Calculated properties

Q: What does DFT-HSE06 give for a two-dimensional crystal of Ti2S3Se?
A: The calculated smallest direct gap is 1.222 eV.

Task: estimate the HSE06@PBE result for a sheet of Sb2Se2Te.
Answer: calculated smallest direct gap 1.336 eV

Q: What does GLLB-SC give for beta-SnSe?
A: The calculated smallest direct gap is 0.723 eV.
In experiments on SnSe (orthorhombic (GeS-type, Pnma)), the smallest direct gap is 1.07 eV (single crystal, 20 K, photoreflectance).

Q: What does PBE0@PBE give for HfSnO4 (space group P-4m2, No. 115)?
A: The calculated smallest direct gap is 4.102 eV.

Q: What does PW91 give for TaVO5 (space group I4mm, No. 107) (keeping the TaNbO5 lattice) (remark: doubtful: the gap is so narrow that the bands may be crossed or inverted)?
A: The calculated smallest direct gap is 0.083 eV.

Task: estimate the DFT-HSE06 result for HfO2 (space group P4_2/mnm, No. 136) (keeping the TiO2 lattice).
Answer: calculated smallest direct gap 5.779 eV
In the lab, unstrained HfO2 (monoclinic, P21/c) shows a smallest direct gap of 5.61 eV (powder, 300 K, diffuse reflectance).

Q: What does DFT-r2SCAN give for Ba2SrHf3O9 (space group P4/mmm, No. 123)?
A: The calculated smallest direct gap is 4.474 eV.

Task: estimate the DFT-PBE result for SnC (space group P3m1, No. 156).
Answer: calculated smallest direct gap 0.685 eV

Q: What does GW (G₀W₀@PBE) give for cubic PbTiO3 (space group Pm-3m, No. 221)?
A: The calculated smallest direct gap is 3.062 eV.

Q: What does GW (G₀W₀@PBE) give for Be2GaN2Cl (space group P-6m2, No. 187)?
A: The calculated smallest direct gap is 2.909 eV.

Task: estimate the PBE0 result for zinc-blende AgBr.
Answer: calculated smallest direct gap 2.655 eV
Experiment gives AgBr (phase not stated) a smallest direct gap of 4.44 eV (4.2 K, exciton peak plus binding energy, optical absorption).

Q: What does LDA (VWN) give for LaCuOSe (space group P4/nmm, No. 129) (-0.5% equibiaxial strain in (110))?
A: The calculated smallest direct gap is 1.401 eV.
In the lab, unstrained LaCuOSe (P4/nmm) shows a band gap of 2.82 eV.

Task: estimate the DFT-HSE06 result for Pb2ZrTiO6 (space group Pmm2, No. 25).
Answer: calculated smallest direct gap 3.617 eV

Task: estimate the GW (G₀W₀@PBE) result for rock-salt SrS (external pressure of 3 GPa).
Answer: calculated smallest direct gap 4.463 eV
Experiment gives SrS (NaCl structure, Fm-3m) at ambient pressure a smallest direct gap of 4.83 eV (2 K, at X).

Q: What does PBE0 give for HfZrSi2S8 (space group I-4m2, No. 119)?
A: The calculated smallest direct gap is 3.524 eV.

Q: What does HSE03 give for SrAl2TiO6 (space group I-42m)?
A: The calculated smallest direct gap is 2.734 eV.